We ran MACE-MPA-0 (machine-learned potential) on Pb$_{3}$SnTe$_{4}$ (lead tin telluride) (R$\bar{3}$m, #166) and found that its E$_{f}$ is -0.4 eV/atom. We ran Tersoff (force field) on SiC (Imm2) (-1.6% biaxial strain in the (100) plane) (remark: doubtful: it relaxed to a cell whose proportions differ from the given one's by over 8%) and found that its volume is 10 Å^3/atom. Measurements on unstrained SiC (24-layer polytype, R3m) find a volume of 10.37 Å³/atom (diffraction). We ran PET-OMat-S+D3(BJ) (machine-learned potential) on CdSrAsI (R$\bar{3}$m, #166) (+1% (0001) biaxial strain) (remark: without LO-TO splitting) and found that its highest-frequency Γ mode without LO–TO splitting is 174 1/cm. We ran HISS on the Fe-Ir-Al compound FeIr$_{2}$Al$_{3}$ (P4/mmm, #123) (remark: without LO-TO splitting) and found that its highest-frequency Γ mode without LO–TO splitting is 450 1/cm. We ran HSE06 on Pd$_{2}$CaSiAs (I4mm, #107) and found that its volume is 18 Å^3/atom. When TiVInC (titanium vanadium indium carbide) (P6$_{3}$mc, #186) is calculated with r2SCAN, the cell length a is 3.074 Å, the unit-cell edge length c is 13.79 Å, the volumetric mass density is 6.638 g/cm3 and the average nearest-neighbour interatomic distance is 2.278 Å. We ran r²SCAN+rVV10 on the Ca-Pd-Ni-Zn compound Ca$_{2}$PdNiZn (Imm2, #44) (external pressure of 5 GPa) and found that its density of states N(E) averaged over approximately E$_{F}$ ± 0.2 eV is 0.437 states/eV per atom. When Hf3TiN4 (I4/mmm) is calculated with r2SCAN, the volume is 11 Å^3/atom. We ran N12 on TiSi$_{4}$TaC$_{6}$ (P3m1, #156) (+2.4% (10$\bar{1}$0) biaxial strain) and found that its E(ε) − E(0) is 17.42 meV per atom and its average of the two in-plane principal stresses (tension taken as positive) is 10.38 GPa. When TiAuAl (F-43m) is calculated with r2SCAN, the calculated band gap is 0.8 eV. When In$_{6}$N$_{3}$PAs$_{2}$ (P31m, #157) (external pressure of 4 GPa) is calculated with PET-MAD-S 1.6 (machine-learned potential), the min. optical phonon freq. at Γ (imag. as negative) is 62.09 1/cm. When HgCd$_{3}$S$_{2}$Se$_{2}$ (Pmm2, #25) is calculated with HSEsol+SOC, the reciprocal of the direction-averaged inverse hole effective mass is 0.237 mₑ.